Calculated properties

* Al1 Bi2 O6 Ru1 (space group #87): LAK (remark: doubtful: it includes the strain energy of another functional's geometry) E_form -1.6 eV/atom
* Cu3 Mg1 O4 (space group #38): revPBE (remark: doubtful: it includes the strain energy of another functional's geometry) E_form -0.9 eV/atom
* Si2 Ta1 Ti1 (space group #6): r2SCAN+SOC (remark: doubtful: it includes the strain energy of another functional's geometry) E_form -0.4 eV/atom
* sodium lanthanum titanate (NaLaTi2O6) (space group #123): DFT (PBEsol) E_form -3.1 eV/atom
* Ga4 In1 Sb5 (space group #82): DFT (PBEsol) E_form -0.1 eV/atom
* Cd1 Mg2 O5 Zn2 (space group #160), ordering with R3m symmetry, 10% of pairs unlike: DFT (PBE) E_form -1.8 eV/atom
* C1 N1 Ta1 V1 (space group #123): r2SCAN meta-GGA E_form -0.9 eV/atom
* LiCuF2 (space group P4/mmm): DFT (PBEsol) (remark: doubtful: it relaxed to a cell whose proportions differ from the given one's by over 8%) E_form -1.9 eV/atom
* W2Se3Te (space group P3m1): PW91 (remark: doubtful: it includes the strain energy of another functional's geometry) E_form -0.4 eV/atom
* B1 In1 N2 (space group #59): PET-OMat-S (machine-learned potential) (remark: doubtful: it includes the strain energy of another functional's geometry) E_form 0.0 eV/atom
* vanadium(II) selenide (VSe) (space group #194): DFT-LDA (remark: doubtful: it includes the strain energy of another functional's geometry) E_form -0.5 eV/atom
* Al2 As2 In1 Sb1 (space group #44): SCAN (remark: doubtful: it includes the strain energy of another functional's geometry) E_form -0.4 eV/atom
* As1 Bi1 Te2 (space group #156): r2SCAN+rVV10 (remark: doubtful: it includes the strain energy of another functional's geometry) E_form -0.1 eV/atom
* C4 Hf3 V1 (space group #221): r2SCAN meta-GGA E_form -0.9 eV/atom
* B1 Fe3 Ti3 (space group #227): DFT (PBE) E_form -0.3 eV/atom
* Al2 C3 Hf5 (space group #166): DFT (PBEsol) E_form -0.8 eV/atom
* Cl1 N2 Sc1 V2 (space group #187): PET-MAD-S 1.6 (machine-learned potential) E_form -1.3 eV/atom
* rock-salt copper(II) oxide: DFT (PBE) E_form -0.4 eV/atom; vs observed: CuO (monoclinic, C2/c): formation enthalpy = -157.3 kJ/mol
* Ba3 Br8 Ca1 (space group #221): DFT-LDA (remark: doubtful: it includes the strain energy of another functional's geometry) E_form -2.4 eV/atom
* triclinic nickel(II) metavanadate: vdW-DF-C09 (remark: doubtful: it includes the strain energy of another functional's geometry) E_form -2.2 eV/atom
* Ba1 Mg1 O6 Sr1 Te1 (space group #216): DFT (PBE) E_form -2.3 eV/atom
* Pb6SiC3 (space group R3m): rev-vdW-DF2 E_form 0.7 eV/atom
* Bi1 Cl12 Cs4 Ta1 (space group #164): MACE-MPA-0 (machine-learned potential) E_form -1.7 eV/atom
* Cd3B2Si3C2 (space group P-6m2): AM05 E_form 0.7 eV/atom
* tantalum monocarbide (TaC) (space group #160): PET-OMAD-S (machine-learned potential) (remark: doubtful: it includes the strain energy of another functional's geometry) E_form 0.1 eV/atom; vs observed: TaC (Fm-3m): formation enthalpy = -144.1 kJ/mol (compiled thermochemical value)
* S6 Si2 Sn1 (space group #5): MACE-MPA-0+D3(BJ) (machine-learned potential) E_form -0.6 eV/atom
* Mo2Ag2Cu (space group I4mm): SevenNet-l3i5 (machine-learned potential) E_form 0.5 eV/atom
* C2 Si1 Ta1 (space group #160): r2SCAN+rVV10 (remark: doubtful: it includes the strain energy of another functional's geometry) E_form 0.0 eV/atom
* Ni2AuSn (space group F-43m): MACE-MPA-0 (machine-learned potential) E_form 0.0 eV/atom
* Al2 Se1 Te1 (space group #69): DFT (PBE) E_form -0.3 eV/atom
* Hf3 N4 Zr1 (space group #44): DFT-LDA E_form -2.2 eV/atom
* As1 Cl1 Mg1 Zn1 (space group #156): WC (remark: doubtful: it includes the strain energy of another functional's geometry) E_form -0.5 eV/atom